HSE06 run on Cu2MgSiTe4 (I-4) finished: volume = 28.1 Å³ per atom
LDA run on Pd6SnPb intermetallic (Fm-3m) (remark: doubtful: it includes the strain energy of another functional's geometry) finished: energy of formation = -0.40 eV per atom
PBEsol run on PtB (Cmcm) finished: volume = 10.6 Å³ per atom [lab value: PtB (P63/mmc): volume = 9.91 Å³/atom (diffraction)]
SOGGA run on Li2LaBiSe2S2 (P2/m) finished: mean electronic relative permittivity = 8.259, long-wavelength refractive index (mean over directions) = 2.874
rev-vdW-DF2 run on SbB3P2As2 (P3m1) finished: energy of formation = -0.11 eV per atom
PBEsol run on CoNiW2Sb4 (cobalt nickel tungsten antimonide) (P-3m1) finished: volume = 18.2 Å³ per atom
r2SCAN run on In3Ga3N4As2 (P3m1) finished: density = 6.220 g/cm³, mean distance to the nearest neighbour = 2.126 Å, lattice constant a = 3.612 Å, lattice constant c = 17.95 Å, mean distance from the N site to its 4 nearest neighbours = 2.121 Å
HSE06 run on InAl2BN4 (P-42m), +2% equibiaxial strain in (001) finished: theoretical smallest direct gap = 3.082 eV
SCAN+rVV10 run on Te4As3PI4 (P3m1) finished: volume = 31.4 Å³ per atom
HSE06 run on CuPt-ordered InAlP2 finished: theoretical band gap = 2.06 eV [lab value: In0.5Al0.5P (zincblende random alloy, F-43m): smallest direct gap = 2.6 eV (film, low-temperature optical absorption)]
PBEsol run on IrAlF6 (R-3) (remark: doubtful) finished: hole mass (harmonic mean over directions) = 9.200 m_e
r²SCAN+D3(BJ) run on AuAlSSe (Pm), on the lattice of InAlSSe finished: mean distance to the nearest neighbour = 2.358 Å, mean distance from the Au site to its 4 nearest neighbours = 2.726 Å
PBEsol run on SrNiZnAl2 (I4mm) finished: theoretical band gap = 0.00 eV
sX-LDA run on BaMg2Sb2 (barium magnesium antimonide) (I4/mmm) finished: theoretical smallest direct gap = 0.923 eV
PBEsol run on MgY2HfO6 (magnesium yttrium hafnium oxide) (R-3) finished: elastic Debye temperature = 470.7 K
r2SCAN run on AuZn5 (P-62m), -1.5% biaxial strain in the (0001) plane, other dimensions held finished: mean distance to the nearest neighbour = 2.692 Å, shortest distance from Zn to its first shell of neighbours = 2.686 Å, longest distance from Zn to its first shell of neighbours = 2.795 Å
B3PW91 run on BaMg2AsBi (P3m1) finished: theoretical smallest direct gap = 1.516 eV
r2SCAN run on ScHfPtPd (F-43m) finished: energy of formation = -0.99 eV per atom
PBEsol run on LaAg2GeSi (I4mm), +1.2% equibiaxial strain in (001) finished: volume = 19.9 Å³ per atom
SevenNet-0 (machine-learned potential) run on Ba2Ca2O2SeTe (P3m1) finished: lowest optical phonon at the zone centre (negative if imaginary) = 39.44 cm⁻¹
HSE12s run on NiSn intermetallic (P213) (remark: without LO-TO splitting) finished: top optical phonon = 196 cm⁻¹
PBEsol run on Rb2BaSrI6 (rubidium barium strontium iodide) (R3) finished: mean electronic relative permittivity = 3.157, long-wavelength refractive index (mean over directions) = 1.777, birefringence (extraordinary less ordinary index) = -0.006
r2SCAN run on CdHgO2 (cadmium mercury oxide) (P63/mmc) (remark: without LO-TO splitting) finished: top optical phonon = 724 cm⁻¹
HSE06 run on BeHg2Zn2Se5 (beryllium mercury zinc selenide) (I-4m2) finished: volume = 24.1 Å³ per atom